Compound & Symmetry & Method & Result & observed \\
\hline
ScS & P6$_{3}$/mmc, No. 194 & r2SCAN+rVV10 & volume per atom 17.9 A^3/atom & ScS (Fm-3m): volume 17.23 Å³/atom (diffraction) \\
CuTiSe$_{2}$ & Cm, No. 8 & DFT-r2SCAN & ρ 5.75 g/cm3; formation energy with respect to competing phases 85 meV atom⁻¹; energy of cohesion 4.30 eV per atom; density of states at the Fermi level 0.30 per eV per atom & - \\